DFT results

[DFT-LDA] delafossite copper indium oxide, pressure: 6 GPa (remark: without LO-TO splitting): top optical phonon = 718 cm⁻¹ [experimental value: CuInO2 (3-layer polytype, R-3m) at ambient pressure: highest zone-centre phonon = 678 cm⁻¹ (powder, Raman)]
[DFT (PBEsol)] cubic boron arsenide (F4̄3m), pressure: 6 GPa (remark: without LO-TO splitting): top optical phonon = 721 cm⁻¹ [experimental value: BAs (zinc blende, F-43m) at ambient pressure: highest zone-centre phonon = 698 cm⁻¹ (single crystal, 294 K, Raman spectroscopy)]
[DFT (PBEsol)] yttrium orthovanadate (YVO₄) (I4₁/amd) (remark: without LO-TO splitting): top optical phonon = 902 cm⁻¹ [experimental value: highest zone-centre phonon = 891.1 cm⁻¹ (Raman)]
[DFT (PBEsol)] PtAl₃ (P6̄m2) (remark: without LO-TO splitting): top optical phonon = 345 cm⁻¹
[DFT (PBEsol)] anatase titanium dioxide (I4₁/amd) (remark: without LO-TO splitting): top optical phonon = 622 cm⁻¹ [experimental value: highest zone-centre phonon = 639 cm⁻¹ (anatase, powder, Raman)]
[MACE-MPA-0 (machine-learned potential)] AlB2-type yttrium diboride, uniaxial strain ε = -1% along [112̄0] (remark: without LO-TO splitting): top optical phonon = 626 cm⁻¹
[DFT (PBEsol)] NaMgAs (P4/nmm) (remark: without LO-TO splitting): top optical phonon = 310 cm⁻¹
[PET-OMAD-S (machine-learned potential)] fluorite-type platinum dialuminide (remark: without LO-TO splitting): top optical phonon = 295 cm⁻¹
[DFT (PBE)] merenskyite (palladium ditelluride), +2.4% biaxial strain in (0001), no Poisson relaxation (remark: without LO-TO splitting): top optical phonon = 166 cm⁻¹
[PET-OMAD-S (machine-learned potential)] TiNbC₂ (I4₁/amd) (remark: without LO-TO splitting): top optical phonon = 618 cm⁻¹
[MACE-MPA-0 (machine-learned potential)] WMoCuAl₅ (P4/mmm) (remark: without LO-TO splitting): top optical phonon = 331 cm⁻¹
[MACE-MPA-0 (machine-learned potential)] tantalum diarsenide (TaAs₂) (I4/mmm) (remark: without LO-TO splitting): top optical phonon = 200 cm⁻¹ [experimental value: TaAs2 (monoclinic, C2/m): highest zone-centre phonon = 286.3 cm⁻¹ (single crystal, 10 K, polarized Raman scattering)]
[r2SCAN meta-GGA] TiNbN2 (P-6m2) (remark: without LO-TO splitting): top optical phonon = 627 cm⁻¹
[PET-OMAD-S (machine-learned potential)] YGa₂ (P6/mmm), under biaxial strain of +1.2% in the (0001) plane (remark: without LO-TO splitting): top optical phonon = 261 cm⁻¹
[r2SCAN meta-GGA] InAuPdAg (P3m1) (remark: without LO-TO splitting): top optical phonon = 185 cm⁻¹
[DFT (PBEsol)] magnesium germanium nitride (MgGeN₂) (P3m1) (remark: without LO-TO splitting): top optical phonon = 817 cm⁻¹
[DFT (PBE)] AlBNP (P3m1) (remark: without LO-TO splitting): top optical phonon = 827 cm⁻¹
[DFT (PBE)] NaRhO₂ (R3̄m) (remark: without LO-TO splitting): top optical phonon = 557 cm⁻¹
[PET-OMAD-S (machine-learned potential)] TaO (Pm-3m) (remark: without LO-TO splitting): top optical phonon = 546 cm⁻¹
[DFT (PBEsol)] antifluorite lithium selenide (remark: without LO-TO splitting): top optical phonon = 352 cm⁻¹
[PET-OMat-S (machine-learned potential)] MoSiC2 (P63mc) (remark: without LO-TO splitting): top optical phonon = 781 cm⁻¹
[PET-MAD-S 1.6 (machine-learned potential)] nickel monoboride (NiB) (Cmcm), +3% biaxial strain in (001), no Poisson relaxation (remark: without LO-TO splitting): top optical phonon = 702 cm⁻¹
[r2SCAN meta-GGA] TaWC (P3m1), on the lattice of TaNbC (remark: without LO-TO splitting): top optical phonon = 616 cm⁻¹
[DFT (PBEsol)] CsCl-type LiAg (Pm3̄m) (remark: without LO-TO splitting): top optical phonon = 339 cm⁻¹
[DFT (PBEsol)] K2S (Fm-3m), +1% uniaxial strain along [111] (remark: without LO-TO splitting): top optical phonon = 167 cm⁻¹
[PET-OMat-S+D3(BJ) (machine-learned potential)] InAl₂SbAs₂ (I4̄m2) (remark: without LO-TO splitting): top optical phonon = 352 cm⁻¹
[PET-OMat-S (machine-learned potential)] NbRuAl2 (I-4m2) (remark: without LO-TO splitting): top optical phonon = 348 cm⁻¹
[DFT (PBEsol)] wurtzite zinc selenide (P6₃mc) (remark: without LO-TO splitting): top optical phonon = 214 cm⁻¹ [experimental value: ZnSe (zinc blende, F-43m): highest zone-centre phonon = 205 cm⁻¹ (powder, 300 K, Raman scattering)]
[r2SCAN meta-GGA] Mo3Ag (Pm-3m) (remark: without LO-TO splitting): top optical phonon = 237 cm⁻¹
[PET-OMAD-S (machine-learned potential)] zinc-blende ZnS (F4̄3m), pressure: 7.5 GPa (remark: without LO-TO splitting): top optical phonon = 322 cm⁻¹ [experimental value: ZnS (F-43m) at ambient pressure: highest zone-centre phonon = 277.5 cm⁻¹ (16 K, Raman scattering)]
[DFT (PBE)] rock-salt rubidium chloride (remark: without LO-TO splitting): top optical phonon = 102 cm⁻¹ [experimental value: RbCl (Fm-3m): highest zone-centre phonon = 118 cm⁻¹ (film, far-infrared transmission)]
[DFT (PBEsol)] YMgGe (P63/mmc) (remark: without LO-TO splitting): top optical phonon = 309 cm⁻¹